crystal & symmetry & system & functional & remark & result & expt. \\
\hline
GeSi4C4Sn & Imm2 & - & GFN1-xTB (tight binding) & without LO-TO splitting & maximum zone-center phonon frequency (no LO-TO splitting) 766 1/cm & - \\
GaAlAsP & Pmm2 & at 4.5 GPa & PBEsol & - & lowest zone-center optical phonon frequency (negative if imaginary) 83.46 1/cm; mean electronic dielectric constant ε$_{∞}$ 10.06; directionally averaged long-wavelength refractive index 3.172 & - \\
AuSbS2 & C2/m & at 4 GPa & PBE & - & cell volume per atom 20.3 Å³/atom & - \\
trigonal Al$_{2}$N$_{3}$Sc & P3m1 & ε_[1$\bar{1}$00] = +1.5%, uniaxial & PET-MAD-S 1.6 (machine-learned potential) & - & energy difference ΔE with respect to the unstrained lattice 1.834 meV atom⁻¹; uniaxial stress (tension positive) 3.413 GPa & - \\
cubic InTe (indium monotelluride) & Fm$\bar{3}$m & -3.6% (001) biaxial strain, out-of-plane dimension fixed & PBE+D3(BJ) & - & calculated VBM–CBM gap 0.00 eV & unstrained InTe (tetragonal TlSe-type, I4/mcm): band gap 0.4 eV (77 K, scanning tunnelling spectroscopy) \\
cubic boron arsenide & F$\bar{4}$3m & - & r2SCAN+rVV10 & - & cell volume per atom 13.6 Å³/atom & volume 13.63 Å³/atom (diffraction) \\
2H-GeSi & - & - & optB88-vdW & - & cell volume per atom 21.8 Å³/atom & - \\
TiZrO4 & Cmmm & - & PW91 & without LO-TO splitting & maximum zone-center phonon frequency (no LO-TO splitting) 770 1/cm & TiZrO4 (alloy, Pbcn): highest zone-centre phonon 799 cm⁻¹ (Raman spectroscopy) \\